Calculated properties

Task: estimate the rSCAN result for DyBi2O4F (P4/mmm) (remark: doubtful: it includes the strain energy of another functional's geometry).
Answer: formation energy -2.37 eV per atom

Q: What does GGA-PBE give for Hf4Sn2SiGeO16 (Pmmm) (+0.5% uniaxial strain along [010])?
A: The volume is 11.8 Å³ per atom.

Q: What does PET-MAD-S 1.6 (machine-learned potential) give for CuAlMo2S8 (P2)?
A: The lowest optical phonon at the zone centre (negative if imaginary) is 60.91 cm⁻¹.

Q: What does LDA give for 24R-SiC (R3m) (+0.75% uniaxial strain along [0001])?
A: The lattice constant a is 3.065 Å, the lattice constant c is 60.63 Å, the density is 3.239 g/cm³, the mean distance to the nearest neighbour is 1.880 Å, the shortest distance from Si to its first shell of neighbours is 1.879 Å and the longest distance from Si to its first shell of neighbours is 1.896 Å.
In the lab, unstrained SiC (27R, R3m) shows a = 3.08, c = 68 Å. In the lab, unstrained SiC (hexagonal, P63mc) shows a density of 3.2 g/cm³ (300 K).

Q: What does GGA-PBEsol give for Cr3Hf3C4 (P-3m1) (at 5 GPa)?
A: The density of states within about 0.2 eV of the Fermi level is 0.520 states/eV per atom and the spin polarisation near the Fermi level is -20.16 %.

Task: estimate the MACE-MPA-0 (machine-learned potential) result for CoNiSi4 (R-3m).
Answer: formation energy -0.44 eV per atom

Task: estimate the PBE0@PBE result for WMoSe4 (P-6m2) (+2.4% biaxial strain in the (0001) plane) (remark: doubtful: the step to a band edge, which was taken from another method's bands, may not hold here).
Answer: calculated band gap 1.83 eV
When Mo0.5W0.5Se2 (monolayer, P63/mmc) is measured, the optical gap is 1.57 eV (monolayer, 300 K, photoluminescence).

Task: estimate the GGA-PBEsol result for In6GaSb2As5 (R3m).
Answer: formation energy -0.14 eV per atom

Q: What does revPBE give for a 2D form of ZnBi2Te4 (+3.6% biaxial strain in its plane)?
A: The energy relative to the unstrained cell is 14.65 meV/atom and the mean in-plane stress, positive in tension is 2.742 N/m.

Q: What does LDA give for TaAsBr (P-3m1)?
A: The density of states within about 0.4 eV of the Fermi level is 0.448 states/eV per atom.

Q: What does PW91 give for Na2Hg2CS (P-6m2)?
A: The volume is 22.6 Å³ per atom.

Task: estimate the PET-OMat-S (machine-learned potential) result for BaTiInSi2 (Cmmm).
Answer: formation energy -0.17 eV per atom

Task: estimate the r²SCANh result for ScAgSTe (Pmm2).
Answer: calculated band gap 0.72 eV

Task: estimate the GGA-PBE result for CdCrF4 (I4/mcm) (+1.5% shear strain between [110] and [001]).
Answer: net magnetic moment 0.67 μB per atom

Q: What does PW91 give for ZrN (P-6m2) (remark: doubtful: it includes the strain energy of another functional's geometry)?
A: The energy relative to the P63/mmc structure is 335.8 meV/atom.

Task: estimate the PET-OMat-S (machine-learned potential) result for Mn4CoPtNi2 (P4mm).
Answer: volume 12.9 Å³ per atom